Compound, Space group, Method, Remark, Result, measured
SmScGe2O7, C2, r2SCAN, 4f levels left out, E_above_hull 3 meV/atom; ρ 5.12 g/cc, -
YRhCu, Cmcm, r2SCAN, -, "bare plasma frequency ωpl 4.52 eV; Fermi-surface rms average of vF 5.66 ×10⁵ m/s; figure of merit ρ0λ 14.7 ×10⁻¹⁶ Ω m²; ωp,min 4.03 eV; largest principal value of ωp 4.89 eV; electrical resistivity times electron mean free path (ρ·λ) for transport along the best axis 12.6 ×10⁻¹⁶ Ω m²", -
MnSnF6, R-3, r2SCAN+U, -, V/N 14.5 Å³/atom, volume = 14.93 Å³/atom (diffraction)
ZnGa2Al3, P-1, r2SCAN, -, V/N 16.1 Å³/atom, -
Cs2TlSbBr6, P21/c, r2SCAN+rVV10, -, average QTAIM charge of Cs 0.86 e; average QTAIM charge of Tl 0.67 e; average QTAIM charge of Sb 1.42 e; average QTAIM charge of Br -0.64 e, -
RbHoP4O12, P21/c, r2SCAN, -, O 2p orbital occupancy per atom 5.0; occupied O 2p band center relative to the valence band maximum -2.65 eV, -
TlYGa2I6, R3, r2SCAN+rVV10, -, Tl 6s orbital occupancy per atom 2.0; occupied Tl 6s band center relative to the valence band maximum -4.92 eV; Tl 6p orbital occupancy per atom 0.9; Y 4d orbital occupancy per atom 1.8; Ga 4s orbital occupancy per atom 1.9; occupied Ga 4s band center relative to the valence band maximum -3.82 eV, -
CuHg2AlSe4, I-4, HSE06, -, calculated band-gap energy 0.88 eV, -